formula; symmetry; system; functional; result; measured
ordered Ga0.5Al0.5N; R3m, No. 160; substitutional O on the N site (O(N)) (next to 1 Al and 3 Ga), substitution level 1/16; r2SCAN; "lattice constant a 3.144 Å; lattice constant c 30.84 Å; mean distance from the doped site to its 4 nearest neighbours 1.981 Å; change in volume per atom 0.903 %"; -
Ca2RuZn3; R-3m; Eu substituting for Ca, 1 in 8; PBEsol; "lattice constant a 5.397 Å; lattice constant c 12.98 Å; mean distance from the doped site to its 16 nearest neighbours 3.186 Å; change in volume per atom 0.206 %"; -
MgCd4ZnTe6; P3m1, No. 156; substitutional Sb on the Te site (Sb(Te)) (site 5 of 6), Sb doping level: 16.7%; r2SCAN; "lattice constant a 4.510 Å; lattice constant c 22.93 Å; mean distance from the doped site to its 4 nearest neighbours 2.851 Å; change in volume per atom -0.722 %"; -
baddeleyite-type TiO2; P21/c; Y substituting for Ti, 1 in 8; PBEsol; "lattice constant a 4.886 Å; lattice constant b 4.925 Å; lattice constant c 5.088 Å; mean distance from the doped site to its 7 nearest neighbours 2.213 Å; change in volume per atom 5.405 %"; -
orthorhombic V2O5; Pmmn, No. 59; -; r2SCAN; "lattice constant a 3.540 Å; lattice constant b 11.53 Å; lattice constant c 4.371 Å"; a = 3.562 Å (12 K, X-ray powder diffraction, on the paper's own axes)
Ir4NiCuGa2; P4/mmm; Pt substituting for Ni, 1 in 4; PBEsol; "lattice constant a 4.225 Å; lattice constant c 5.957 Å; mean distance from the doped site to its 8 nearest neighbours 2.622 Å; change in volume per atom 1.397 %"; -
Ba2ZnBi2; Cmc2_1, No. 36; -; PBEsol; "lattice constant a 4.855 Å; lattice constant b 18.05 Å; lattice constant c 8.422 Å; density 6.822 g/cm³; mean distance to the nearest neighbour 3.107 Å; shortest distance between two atoms 2.853 Å"; -
PbGe3SSe3; Cm, No. 8; -; PBEsol; "lattice constant a 13.47 Å; lattice constant b 3.978 Å; lattice constant c 6.942 Å; density 6.287 g/cm³; mean distance to the nearest neighbour 2.659 Å; β of the conventional cell 99.75 °"; -
FeRhCo2; I-4m2; -; r2SCAN; "lattice constant a 3.658 Å; lattice constant c 7.257 Å; density 9.460 g/cm³; mean distance to the nearest neighbour 2.576 Å; shortest distance between two atoms 2.576 Å"; -
CaAg4ZnGa2; R-3m; -; PBEsol; "lattice constant a 4.459 Å; lattice constant c 25.54 Å; density 7.663 g/cm³; mean distance to the nearest neighbour 2.669 Å; shortest distance between two atoms 2.542 Å"; -
Mg2FeRh4Ge; P4/mmm, No. 123; -; r2SCAN; "lattice constant a 4.276 Å; lattice constant c 6.061 Å"; -
t-LaNbO4; -; substitutional Hf on the Nb site (Hf(Nb)), Hf doping level: 25%; r2SCAN; lattice constant a 5.432 Å; -
GeSi2O6; C2/c, No. 15; -; r2SCAN; "lattice constant a 10.50 Å; lattice constant b 11.03 Å; lattice constant c 5.120 Å; density 2.865 g/cm³; mean distance to the nearest neighbour 1.628 Å; β of the conventional cell 118.5 °"; -
Pd3Cu4; R-3, No. 148; -; PBEsol; "lattice constant a 11.02 Å; lattice constant c 5.103 Å"; -
ScGeO; P4/nmm, No. 129; substitutional Se on the O site (Se(O)), substitution level 1/8; r2SCAN; "lattice constant a 3.811 Å; lattice constant c 6.912 Å; mean distance from the doped site to its 4 nearest neighbours 2.432 Å; change in volume per atom 7.043 %"; -
chalcopyrite AgAlTe2; -; substitutional Ru on the Ag site (Ru(Ag)), Ru doping level: 10%; r2SCAN; "lattice constant a 6.347 Å; lattice constant c 12.14 Å; mean distance from the doped site to its 4 nearest neighbours 2.694 Å; change in volume per atom -0.553 %"; -
Ba3GeO5; P-43m, No. 215; substitutional Cs on the Ba site (Cs(Ba)), substitution level 1/12; r2SCAN; "lattice constant a 5.588 Å; mean distance from the doped site to its 6 nearest neighbours 2.986 Å; change in volume per atom 0.985 %"; -
K2PbZrSe4; P2/m, No. 10; -; r2SCAN; "lattice constant a 7.464 Å; lattice constant b 4.138 Å; lattice constant c 7.874 Å"; -
MgCu2In2S5; Cm; -; r2SCAN; "lattice constant a 20.48 Å; lattice constant b 3.954 Å; lattice constant c 5.508 Å; density 4.183 g/cm³; mean distance to the nearest neighbour 2.352 Å; β of the conventional cell 105.5 °"; -
Hf2V3Rh; R-3m, No. 166; -; r2SCAN; "lattice constant a 5.131 Å; lattice constant c 12.72 Å"; -
In8Sn3; C2/m, No. 12; -; r2SCAN; "lattice constant a 10.93 Å; lattice constant b 4.825 Å; lattice constant c 11.38 Å; density 7.231 g/cm³; mean distance to the nearest neighbour 3.274 Å; β of the conventional cell 102.5 °"; -
Cu2InAlTe4; I-42m; Ag substituting for Cu, 10% Ag; HSE06; "lattice constant a 6.159 Å; lattice constant c 12.38 Å; mean distance from the doped site to its 4 nearest neighbours 2.764 Å; change in volume per atom 1.079 %"; -
MgPt5As; P4/mmm, No. 123; substitutional Ag on the Mg site (Ag(Mg)), substitution level 1/4; r2SCAN; "lattice constant a 3.949 Å; lattice constant c 7.176 Å; mean distance from the doped site to its 12 nearest neighbours 2.823 Å; change in volume per atom 0.648 %"; -
AgCuIn2Te4; I-42m; -; HSE06; "lattice constant a 6.365 Å; lattice constant c 12.74 Å; density 5.862 g/cm³; mean distance to the nearest neighbour 2.683 Å; shortest distance between two atoms 2.606 Å"; -